Crystal & Symmetry & Case & Method & Remark & Result & measured \\
\hline
orthorhombic BaAg$_5$Zn$_2$(010) surface & Immm, No. 71 & 11.4 Å film & r²SCAN & - & electron work function 3.6 eV & - \\
orthorhombic Li$_2$ZrO$_3$(100) surface & Cmmm, No. 65 & 4.2 Å film & LDA & - & calculated minimum direct band gap 4.373 eV & bulk Li2ZrO3 (C2/c): smallest direct gap 5.5 eV (powder, UV-vis diffuse reflectance) \\
hexagonal Ta$_3$Te$_4$(0001) surface & P6$_3$/m, No. 176 & 5.3 Å film & MACE-MPA-0 (machine-learned potential) & - & surface energy 0.5 J/m^2 & - \\
monoclinic Au$_3$Ag$_2$In$_3$ & C2/m, No. 12 & lead substitutional on indium (next to 4 Ag and 6 Au), 1 in 9 & optB88-vdW & doubtful: it includes the strain energy of another functional's geometry & substitution energy E$_{sub}$ 0.3 eV & - \\